When tetragonal Pd12AuSn3 [P4/mmm] (+2% uniaxial strain parallel to [001]) is calculated with PET-OMat-S (machine-learned potential), the mean atomic volume is 16.4 Å^3/atom.
We ran r2SCAN on tetragonal Cs2MgGeS4 [I-42m] and found that its single-crystal elastic constant C13 is 6.86 GPa, its single-crystal elastic constant C33 is 106.8 GPa, its single-crystal elastic constant C44 is 8.39 GPa, its ν_H is 0.286, its longitudinal sound velocity v_l (polycrystalline) is 3.486 km/s and its S-wave velocity of the polycrystalline material is 1.907 km/s.
We ran HSE06 on orthorhombic MnPd4Cu3Ni [Fmm2] (under an applied pressure of 4 GPa) and found that its electronic density of states near the Fermi level (within about 0.2 eV) is 0.239 states/eV per atom, its spin polarization around the Fermi energy is -11.40 % and its maximum spin magnetic moment on a single atom is 4.196 μB.
When cubic Rb3CoH6 [Fm-3m] (-1.2% (111) biaxial strain) is calculated with MS2, the E(ε) − E(0) is 0.704 meV atom⁻¹ and the average of the two in-plane principal stresses (tension taken as positive) is -0.547 GPa.
When pyrochlore Bi2Sn2O7 (-2% uniaxial strain parallel to [110]) is calculated with M08-SO, the calculated band gap is 6.22 eV. When unstrained Bi2Sn2O7 (phase not stated) is measured, the optical gap is 2.75 eV (Tauc plot, hydrothermal powder, UV-vis diffuse reflectance).
When orthorhombic Hf2ZnO [Cmcm] is calculated with rev-vdW-DF2, the electronic density of states near the Fermi level (within about 0.2 eV) is 0.479 states/eV per atom.
We ran r2SCAN on cubic CoGe [F-43m] and found that its E_f is 0.66 eV atom⁻¹.
We ran LDA on orthorhombic BaZn2O3 [Immm] and found that its directional harmonic mean hole mass ⟨1/m_h*⟩⁻¹ is 0.881 m_e, its G_H is 64.77 GPa, its Hill Young's modulus E_H is 169.0 GPa, its ν_H is 0.305 and its longitudinal sound velocity v_l (polycrystalline) is 5.786 km/s.
We ran HSE06 on trigonal Zr2CuAsP [P3m1] (under an applied pressure of 7.5 GPa) and found that its mean atomic volume is 16.3 Å^3/atom.
We ran r2SCAN+D3(BJ) on orthorhombic RbH2I [Pmmn] (remark: doubtful: it relaxed to a cell whose proportions differ from the given one's by over 8%) and found that its mean atomic volume is 27.1 Å^3/atom.
We ran r2SCAN on cubic Mg2SiSe4 [Fd-3m] and found that its lowest zone-center optical phonon frequency (negative if imaginary) is 74.53 cm-1.
We ran PET-OMat-S (machine-learned potential) on cubic UIr3 [Pm-3m] and found that its mean atomic volume is 16.6 Å^3/atom. Experiment gives it a volume of 16.45 Å³/atom (diffraction).
We ran CHGNet 0.3.0 (machine-learned potential) on NaRuBiSbO6 [R3] (+2.4% biaxial strain in the (0001) plane) and found that its mean atomic volume is 14.0 Å^3/atom.
We ran TASK on tetragonal Rb2SnH5F [I4mm] and found that its calculated band gap is 3.79 eV.
When cubic NaTaO3 [Pm-3m] is calculated with PBEsol+SOC, the CBM effective mass is 0.38 m_e.
When orthorhombic Cs2SnBrCl3I2 [Aem2] is calculated with LDA (remark: doubtful: it includes the strain energy of another functional's geometry), the E_f is -1.60 eV atom⁻¹.
When tetragonal HfPd [P4/nmm] (+3% (110) biaxial strain) is calculated with HSE06, the calculated band gap is 0.00 eV.
When In3Al2N4As [Imm2] is calculated with GAM, the electronic density of states near the Fermi level (within about 0.2 eV) is 0.085 states/eV per atom.
We ran HSE06 on rhombohedral LuAlB2O6 [R-3] and found that its calculated min. direct gap is 7.872 eV and its median energy of optical transitions is 14.12 eV.
When rutile SnO2 [P4_2/mnm] is calculated with SevenNet-0 (machine-learned potential), the θ_D from elastic constants is 488.5 K. Experiment gives it a Debye temperature of 570 K.
We ran SevenNet-l3i5 (machine-learned potential) on Cu3Au-type Ni3Sn and found that its incompressibility is 163 GPa.
We ran r2SCAN on rhombohedral InSnSb [R3m] and found that its mean atomic volume is 29.8 Å^3/atom.
We ran r2SCAN on tetragonal NiPO4 [I4_1md] and found that its maximum spin magnetic moment on a single atom is 0.982 μB.
We ran PBEsol on tetragonal Ti5W4Al [P4/mmm] and found that its incompressibility is 178 GPa.